At the HSE12s level, tetragonal Sr₃Ga (#123) shows a mean atomic volume of 42.7 A^3/atom.

At the r²SCAN+D3(BJ) level, orthorhombic PtNO₂F₆ (#65) shows a mean atomic volume of 12.4 A^3/atom.

According to SevenNet-0 (machine-learned potential), trigonal Cd₆Rh₂Pt (#164) has a mean atomic volume of 18.6 A^3/atom.

At the TM level, monoclinic KBe₄As₂P (#12) shows a mean atomic volume of 16.2 A^3/atom.

At the PET-MAD-S 1.6 (machine-learned potential) level, InAu2Sb (P4/mmm) (-0.5% uniaxial strain along [100]) shows a mean atomic volume of 23.1 A^3/atom.

According to PET-OMAD-S+D3(BJ) (machine-learned potential), zircon-type ScVO₄ ((001)-plane biaxial strain: +1%) has a mean atomic volume of 11.6 A^3/atom. When unstrained ScVO4 (I41/amd) is measured, the volume is 11.72 Å³/atom (diffraction).

At the DFT (PBEsol) level, monoclinic CuBiO₂ (#11) shows a mean atomic volume of 15.9 A^3/atom.

According to DFT (PBEsol), monoclinic Cd₄AsSe₂I (#5) has a mean atomic volume of 30.2 A^3/atom.

According to PET-OMat-S (machine-learned potential), orthorhombic AgIn₅ (#65) ((100)-plane biaxial strain: -1.6%) (remark: doubtful: it relaxed to a cell whose proportions differ from the given one's by over 8%) has a mean atomic volume of 25.6 A^3/atom.

At the AM05 level, Si (P43212) shows a mean atomic volume of 17.7 A^3/atom. Measurements on Si (Fd-3m) find a volume of 20.02 Å³/atom (298 K, diffraction).

According to r2SCAN meta-GGA, Zr3MnPd4 (P4/mmm) has a mean atomic volume of 17.0 A^3/atom.

According to DFT-LDA, SnGePb4 (P3m1) has a mean atomic volume of 33.9 A^3/atom.

At the EAM (force field) level, tetragonal Fe₅Co₂Ni (#139) ((001)-plane biaxial strain: +2%) shows a mean atomic volume of 11.6 A^3/atom.

According to DFT (PBEsol), orthorhombic MnFe₂ (#69) ((001)-plane biaxial strain: -0.8%) has a mean atomic volume of 10.6 A^3/atom.

At the PET-OMat-S (machine-learned potential) level, rhombohedral HfTi₃CrC₅ (#160) ((0001)-plane biaxial strain: -1.5%) shows a mean atomic volume of 10.1 A^3/atom.

At the DFT (PBEsol) level, monoclinic CoPdAu₂Sn₄ (#12) ((100)-plane biaxial strain: -1.6%) shows a mean atomic volume of 19.6 A^3/atom.

At the HSE06 hybrid DFT level, monoclinic Ba₂Zn₂PSbO (#8) shows a mean atomic volume of 23.9 A^3/atom.

According to DFT (PBEsol), V5Pd (C2/m) (-1.5% biaxial strain in the (001) plane) has a mean atomic volume of 13.0 A^3/atom.

At the MACE-MPA-0 (machine-learned potential) level, orthorhombic VRuCoNi (#47) shows a mean atomic volume of 12.1 A^3/atom.

According to EAM (force field), rhombohedral Au₄AgCuAl₂ (#166) has a mean atomic volume of 16.6 A^3/atom.

At the optPBE-vdW level, monoclinic K₃AsP₂ (#15) (ε_[100] = +1.6%, uniaxial) shows a mean atomic volume of 33.5 A^3/atom.

According to r2SCAN meta-GGA, tetragonal Ru₄Co₃ (#139) has a mean atomic volume of 12.6 A^3/atom.

According to r2SCAN meta-GGA, orthorhombic Cd₈S₃O₂SeTe₂ (#25) has a mean atomic volume of 25.4 A^3/atom.

According to PET-OMat-S (machine-learned potential), MgCd3SeTe3 (P3m1) (-3.6% biaxial strain in the (0001) plane) has a mean atomic volume of 32.7 A^3/atom.